Computed values

Formula  Symmetry  System  experimental value  Functional  Remark  Maximum zone-center phonon frequency (no LO-TO splitting) [cm-1]
Ag<sub>2</sub>Te<sub>2</sub>Se  C2/m  shear strain of +2.4% between the [100] and [010] directions  -  GGA-PBEsol  without LO-TO splitting  168
Ag<sub>2</sub>TiCrS<sub>4</sub>  P2/m  -  -  MACE-MPA-0 (machine-learned potential)  without LO-TO splitting  336
SnSi4C  Imm2  at 8 GPa  -  GGA-PBEsol  without LO-TO splitting  613
Au<sub>2</sub>HgGeTe<sub>4</sub>  I-42m  ε_[100] = +1%, uniaxial  -  GGA-PBEsol  without LO-TO splitting  201
MnRuAl  P4/nmm  -  -  r²SCAN  without LO-TO splitting  383
BaPt<sub>2</sub>Zn<sub>2</sub>  I4/mmm  shear strain of +3.38% between the [100] and [001] directions  -  GGA-PBEsol  without LO-TO splitting  175
PbCdSn<sub>2</sub>Se<sub>4</sub>  Pmmm  shear strain of +2.25% between the [100] and [010] directions  -  GGA-PBEsol  without LO-TO splitting  145
chalcopyrite CdSnAs2  I-42d  -1% biaxial strain in the (100) plane  -  PET-OMat-S (machine-learned potential)  without LO-TO splitting  213
Bi<sub>2</sub>Te<sub>3</sub>  R3m  -  Bi2Te3 (rhombohedral tetradymite-type, R-3m): highest zone-centre phonon = 138.7 cm⁻¹ (single crystal, 15 K, polarized Raman)  r2SCAN+D3(BJ)  without LO-TO splitting  147
COS  R3m  P = 1.5 GPa  COS (R3m): highest zone-centre phonon = 2004 cm⁻¹ (film, 65 K, infrared transmission at normal incidence)  MACE-MPA-0+D3(BJ) (machine-learned potential)  without LO-TO splitting  1996
tetradymite-type Hf<sub>2</sub>PTe<sub>2</sub>  -  -  -  r2SCAN+D3(BJ)  without LO-TO splitting  349
Al4 S2 Se1 Te1  #160  at 4 gigapascals  -  rVV10  without LO-TO splitting  473
LaIn<sub>2</sub>HgSi  I4mm  -  -  r²SCAN  without LO-TO splitting  257
CaMg2Sb2  P-3m1  at 4 GPa  -  PET-OMAD-S (machine-learned potential)  without LO-TO splitting  266
γ′-Ni<sub>3</sub>Al  Pm-3m  ε_[001] = +1%, uniaxial  -  PET-OMat-S (machine-learned potential)  without LO-TO splitting  331
RbLiHgF6  P312  -  -  HISS  doubtful: the run may have ended in a false, metastable or unconverged electronic or spin state; without LO-TO splitting  1209
TiTa<sub>2</sub>Mn  P4/mmm  -  -  HISS+SOC  without LO-TO splitting  298
CsZnAs  C2/m  P = 4 GPa  -  GGA-PBEsol  without LO-TO splitting  282
ScGaAlN3  Imm2  at 7.5 GPa  -  GGA-PBEsol  without LO-TO splitting  658
ZrPt2S2Te4  P3m1  -  -  rVV10  without LO-TO splitting  277
ScTiPd<sub>2</sub>  P4/mmm  -  -  PET-OMat-S (machine-learned potential)  without LO-TO splitting  238
TaNi<sub>6</sub>Cd  P4/mmm  fixed TaNi<sub>6</sub>In cell  -  GGA-PBEsol  without LO-TO splitting  257
ZrTe4  P4/mcc  -  -  PET-OMAD-S (machine-learned potential)  without LO-TO splitting  229
HfCo3  Pm-3m  on the lattice of HfIr3  -  GGA-PBEsol  without LO-TO splitting  151
Ta4AlW5  P4/mmm  -0.5% biaxial strain in the (001) plane  -  GGA-PBEsol  without LO-TO splitting  351
AuSn<sub>2</sub>  R-3m  -  -  GGA-PBEsol  without LO-TO splitting  110
LaSrSb<sub>2</sub>As<sub>2</sub>  Amm2  -  -  MACE-MPA-0 (machine-learned potential)  without LO-TO splitting  135
BaCoAsO<sub>6</sub>  P312  fixed BaRhAsO<sub>6</sub> cell  -  SOGGA  without LO-TO splitting  666
CaMgZn<sub>2</sub>Al  I-4m2  under biaxial strain of -1.5% in the (001) plane  -  PET-OMat-S (machine-learned potential)  without LO-TO splitting  280
Ba<sub>2</sub>HfTaO<sub>6</sub>  P4/mmm  -  -  GGA-PBEsol  without LO-TO splitting  732
CaGa<sub>2</sub>B<sub>2</sub>O<sub>7</sub>  R32  P = 2 GPa  -  GGA-PBEsol  without LO-TO splitting  1271
Cu<sub>2</sub>TiCl<sub>6</sub>  R3  -  -  HSE06+D3(BJ)  without LO-TO splitting  341